arsenic selenide (Pnma) by r2SCAN -> enthalpy of formation -0.10 eV/atom [expt.: As2Se3 (rhomb): formation enthalpy = -102.5 kJ/mol (298 K)]
thortveitite-type lutetium pyrosilicate, substitutional In on the Si site, 1/8 substitution by M06-SX -> calculated widest DOS gap near the Fermi level EF 3.692 eV, calculated energy of the lowest unoccupied state relative to the highest occupied state 2.397 eV, total spin magnetic moment of the cell 1 μ_B, maximum site-projected spin moment 0.721 μ_B [expt.: undoped Lu2Si2O7 (C2/m): optical gap = 7.15 eV (10 K, exciton peak in synchrotron VUV luminescence excitation)]
calcium orthovanadate (R3̄m) by HLE17 -> average electron effective mass 3.02 m_0
rocksalt neptunium monosulfide(0 0 1) surface, 10.8 Å slab by PBEsol -> DOS near EF (about ±0.2 eV) 3.468 states/eV per atom, spin polarisation in the vicinity of the Fermi level 83.49 %, maximum site-projected spin moment 3.473 μ_B